Computed values

TaW7 in P4/mmm was studied in EAM (force field) (remark: without LO-TO splitting), where its ω_max(Γ) equals 229 cm⁻¹.

Within GGA-PBEsol, Na3LiSe2 in P-4m2 (remark: without LO-TO splitting) is found to have an ω_max(Γ) of 291 cm⁻¹.

ordered Cd0.6Hg0.4S in R3m (uniaxial strain ε = -3% along [0001]) was studied in HSE (remark: without LO-TO splitting), where its ω_max(Γ) equals 299 cm⁻¹.

Within GGA-PBEsol, ZrPd3Si2 in P6/mmm (remark: without LO-TO splitting) is found to have an ω_max(Γ) of 406 cm⁻¹.

MgScZnNi in F-43m was studied in SOGGA (remark: without LO-TO splitting), where its ω_max(Γ) equals 286 cm⁻¹.

Within CAM-B3LYP, Pb2CdSe2Te in P3m1 (remark: without LO-TO splitting) is found to have an ω_max(Γ) of 155 cm⁻¹.

Within DFT-LDA, CaHgI2 in R-3m (remark: without LO-TO splitting) is found to have an ω_max(Γ) of 224 cm⁻¹.

Sc8S5O7 in C2 was studied in GGA-PBEsol (remark: without LO-TO splitting), where its ω_max(Γ) equals 596 cm⁻¹.

Within PET-OMat-S (machine-learned potential), YScAg4 in Cmmm (remark: without LO-TO splitting) is found to have an ω_max(Γ) of 197 cm⁻¹.

Within GGA-PBEsol, Rb4SiCN4 in C2/m (remark: without LO-TO splitting) is found to have an ω_max(Γ) of 1939 cm⁻¹.

2H-cuprous aluminate in P63/mmc was studied in optB88-vdW (remark: without LO-TO splitting), where its ω_max(Γ) equals 828 cm⁻¹. In the lab, CuAlO2 (delafossite, R-3m) shows a highest zone-centre phonon of 767 cm⁻¹ (powder, Raman spectroscopy).

Within GGA-PBEsol, antiperovskite Co3InN (remark: without LO-TO splitting) is found to have an ω_max(Γ) of 527 cm⁻¹.

Within PET-OMAD-S (machine-learned potential), stannite Cu2HgSiTe4 (remark: without LO-TO splitting) is found to have an ω_max(Γ) of 344 cm⁻¹.

Within r²SCAN, ordered Sc0.5Al0.5N in R3m (remark: without LO-TO splitting) is found to have an ω_max(Γ) of 706 cm⁻¹.

ordered Cd0.5Zn0.5Se0.75Te0.25 in Pm was studied in PET-OMAD-S (machine-learned potential) (remark: without LO-TO splitting), where its ω_max(Γ) equals 207 cm⁻¹.

Cd5Hg2S6Se in Imm2 was studied in PET-OMat-S (machine-learned potential) (remark: without LO-TO splitting), where its ω_max(Γ) equals 269 cm⁻¹.

Within HSE, cadmium(II) oxide in Fm-3m ((001) in-plane biaxial strain of +2.4%) (remark: without LO-TO splitting) is found to have an ω_max(Γ) of 319 cm⁻¹. In experiments on unstrained CdO (rocksalt, Fm-3m), the highest zone-centre phonon is 262 cm⁻¹ (infrared measurements).

Within r²SCAN, SrGeAs2O8 in C2/m (remark: without LO-TO splitting) is found to have an ω_max(Γ) of 939 cm⁻¹.

ordered AlP0.5Sb0.5 in Pmc21 ((001) in-plane biaxial strain of -0.5%) was studied in r²SCAN (remark: without LO-TO splitting), where its ω_max(Γ) equals 425 cm⁻¹.

Within optB88-vdW, Ba2SrSO6 in Fm-3m (remark: without LO-TO splitting) is found to have an ω_max(Γ) of 696 cm⁻¹.

YZnPS in R-3m was studied in HSE06+D3(BJ) (remark: without LO-TO splitting), where its ω_max(Γ) equals 327 cm⁻¹.

Ti6In2O in P-3m1 was studied in HSE (remark: without LO-TO splitting), where its ω_max(Γ) equals 436 cm⁻¹.

Within EAM (force field), MgPd3Ag2 in P-3m1 (remark: without LO-TO splitting) is found to have an ω_max(Γ) of 334 cm⁻¹.

Pb3SnO in Pm-3m (same cell size and shape as Ca3SnO) was studied in GGA-PBEsol (remark: without LO-TO splitting), where its ω_max(Γ) equals 219 cm⁻¹.